Simulation summary

rock-salt chromium(III) nitride / rVV10 (remark: without LO-TO splitting) / highest Γ-point phonon frequency: 521 cm⁻¹; vs experiment: CrN (Fm-3m): highest zone-centre phonon = 403 cm⁻¹ (film, 300 K, far-infrared ellipsometry)
normal spinel magnesium aluminium oxide / revPBE (remark: without LO-TO splitting) / highest Γ-point phonon frequency: 723 cm⁻¹; vs experiment: highest zone-centre phonon = 768 cm⁻¹ (cubic spinel, single crystal, confocal Raman)
ilmenite NiTiO3 (space group R-3) / BEEF-vdW (remark: without LO-TO splitting) / highest Γ-point phonon frequency: 650 cm⁻¹; vs experiment: highest zone-centre phonon = 705 cm⁻¹ (powder, Raman spectroscopy)
cubic boron monoarsenide / PET-OMAD, harmonic, on a structure that the potential relaxed and DFT didn't (remark: without LO-TO splitting) / highest Γ-point phonon frequency: 688 cm⁻¹; vs experiment: highest zone-centre phonon = 698 cm⁻¹ (zinc blende, single crystal, 294 K, Raman spectroscopy)
rock-salt calcium monoselenide / AM05 (remark: without LO-TO splitting) / highest Γ-point phonon frequency: 176 cm⁻¹; vs experiment: highest zone-centre phonon = 168 cm⁻¹ (single crystal, infrared reflection)
zirconium trisulphide (space group P2₁/m, no. 11) / r2SCAN-L (remark: without LO-TO splitting) / highest Γ-point phonon frequency: 523 cm⁻¹; vs experiment: highest zone-centre phonon = 529 cm⁻¹ (298 K, Ag mode, Raman)
211 MAX phase Ta₂AlC / r2SCANh (remark: without LO-TO splitting) / highest Γ-point phonon frequency: 680 cm⁻¹
calcium difluoride (space group Fm-3m, no. 225) / vdW-DF3-opt2 (remark: without LO-TO splitting) / highest Γ-point phonon frequency: 324 cm⁻¹; vs experiment: highest zone-centre phonon = 323 cm⁻¹ (fluorite, single crystal, 300 K, Raman spectroscopy)
Ta₄AlC₃ MAX phase / vdW-DF3-opt2 (remark: without LO-TO splitting) / highest Γ-point phonon frequency: 715 cm⁻¹; vs experiment: highest zone-centre phonon = 685 cm⁻¹ (α, highest Raman-active mode, E1g, Raman spectroscopy)
olivine lithium nickel phosphate / BEEF-vdW (remark: without LO-TO splitting) / highest Γ-point phonon frequency: 1073 cm⁻¹
epsilon-iron monosilicide (space group P2₁3, no. 198) / DFT (LDA) (remark: without LO-TO splitting) / highest Γ-point phonon frequency: 485 cm⁻¹; vs experiment: highest zone-centre phonon = 436 cm⁻¹ (cubic B20, Raman scattering)
Ti₂AlC MAX phase / r2SCAN0 (remark: without LO-TO splitting) / highest Γ-point phonon frequency: 671 cm⁻¹
ZnAl2O4 spinel (space group Fd-3m) / AM05 (remark: without LO-TO splitting) / highest Γ-point phonon frequency: 750 cm⁻¹; vs experiment: highest zone-centre phonon = 758 cm⁻¹ (single crystal, Raman)
anatase titanium(IV) oxide / revPBE+D3 (remark: without LO-TO splitting) / highest Γ-point phonon frequency: 612 cm⁻¹; vs experiment: highest zone-centre phonon = 639 cm⁻¹ (anatase, powder, Raman)
CrBr3 (space group R-3) / r2SCANh (remark: without LO-TO splitting) / highest Γ-point phonon frequency: 309 cm⁻¹; vs experiment: highest zone-centre phonon = 278 cm⁻¹ (rhombohedral BiI3 type, single crystal, Raman spectroscopy)
delafossite CuInO2 (space group R-3m) / PET-OMat, harmonic, on a structure that the potential relaxed and DFT didn't (remark: without LO-TO splitting) / highest Γ-point phonon frequency: 627 cm⁻¹; vs experiment: highest zone-centre phonon = 678 cm⁻¹ (3-layer polytype, powder, Raman)
zircon-type scandium(III) phosphate / r2SCANh (remark: without LO-TO splitting) / highest Γ-point phonon frequency: 1099 cm⁻¹
rock-salt LaS (space group Fm-3m) / BEEF-vdW (remark: without LO-TO splitting) / highest Γ-point phonon frequency: 248 cm⁻¹
α-gallium monotelluride / r2SCANh (remark: without LO-TO splitting) / highest Γ-point phonon frequency: 287 cm⁻¹; vs experiment: highest zone-centre phonon = 283 cm⁻¹ (monoclinic layered, single crystal, 300 K, micro-Raman)
antimonselite (diantimony triselenide) / DFT (r2SCAN) (remark: without LO-TO splitting) / highest Γ-point phonon frequency: 234 cm⁻¹; vs experiment: highest zone-centre phonon = 213 cm⁻¹ (at 300 K, by Raman spectroscopy, on a single crystal)
rock-salt PbSe (space group Fm-3m) / PBE0 (remark: without LO-TO splitting) / highest Γ-point phonon frequency: 22 cm⁻¹; vs experiment: zone-centre TO phonon = 44 cm⁻¹ (NaCl type, 77 K)
hexagonal magnesium diboride / PET-OMAD, harmonic, on a structure that the potential relaxed and DFT didn't (remark: without LO-TO splitting) / highest Γ-point phonon frequency: 741 cm⁻¹
cubic strontium difluoride (space group Fm-3m, no. 225) / r2SCAN+D3 (remark: without LO-TO splitting) / highest Γ-point phonon frequency: 293 cm⁻¹; vs experiment: highest zone-centre phonon = 383 cm⁻¹ (fluorite, 300 K)
B1 potassium fluoride / r2SCAN0 (remark: without LO-TO splitting) / highest Γ-point phonon frequency: 197 cm⁻¹; vs experiment: highest zone-centre phonon = 185.8 cm⁻¹
galena (lead monosulfide) / vdW-DF-cx (remark: without LO-TO splitting) / highest Γ-point phonon frequency: 79 cm⁻¹; vs experiment: highest zone-centre phonon = 65 cm⁻¹ (at 300 K)
altaite (lead monotelluride) / revPBE+D3 (remark: without LO-TO splitting) / highest Γ-point phonon frequency: 54 cm⁻¹; vs experiment: highest zone-centre phonon = 31.46 cm⁻¹ (rocksalt, 296 K, inelastic neutron scattering)
pyrochlore yttrium dititanate / PET-OMat, harmonic, on a structure that the potential relaxed and DFT didn't (remark: without LO-TO splitting) / highest Γ-point phonon frequency: 751 cm⁻¹
sanmartinite (zinc tungsten oxide) / vdW-DF3-opt2 (remark: without LO-TO splitting) / highest Γ-point phonon frequency: 877 cm⁻¹; vs experiment: highest zone-centre phonon = 906.9 cm⁻¹ (wolframite, 298 K, highest Raman-active mode, Ag; infrared modes not listed, Raman spectroscopy)
copper(II) metaarsenite (space group P4₂/mbc, no. 135) / r2SCAN+D3 (remark: without LO-TO splitting) / highest Γ-point phonon frequency: 788 cm⁻¹; vs experiment: highest zone-centre phonon = 810 cm⁻¹ (micro-Raman)
zinc-blende HgSe (space group F-43m) / optB88-vdW (remark: without LO-TO splitting) / highest Γ-point phonon frequency: 115 cm⁻¹; vs experiment: highest zone-centre phonon = 133 cm⁻¹ (90 K, Raman scattering)
strontium iron arsenide (space group I4/mmm, no. 139) / BLYP (remark: without LO-TO splitting) / highest Γ-point phonon frequency: 248 cm⁻¹; vs experiment: highest zone-centre phonon = 264 cm⁻¹ (tetragonal ThCr2Si2 type, 300 K, polarized Raman scattering)
anosovite-type tritantalum pentanitride / PET-MAD, harmonic, on a structure that the potential relaxed and DFT didn't (remark: without LO-TO splitting) / highest Γ-point phonon frequency: 859 cm⁻¹; vs experiment: Ta3N5 (orthorhombic Ta3N5, Cmcm): highest zone-centre phonon = 910 cm⁻¹ (film, 300 K, Raman spectroscopy)